scheelite-type YVO4 (I41/a); r2SCAN+rVV10; mean atomic volume: 11.7 Å³ per atom [observed: YVO4 (I41/amd): volume = 13.28 Å³/atom (diffraction)]
AuHf₄GeN₂ (P6̄m2, hexagonal), (112̄0) surface plane, film 8.0 angstroms in thickness; r²SCAN; average nearest-neighbour interatomic distance: 2.301 angstrom; film thickness (nucleus to nucleus): 6.761 angstrom; shortest interatomic contact: 2.074 angstrom
BaSr₄O₅ (barium strontium oxide) (C2/m, monoclinic), (010) surface plane, film 5.5 angstroms in thickness; HSE; theoretical band-gap energy: 2.12 eV
nickel germanide (P4/nmm, tetragonal); r2SCAN+rVV10; density of electronic states g(E) within roughly 0.4 eV on either side of the Fermi level: 0.319 states/eV per atom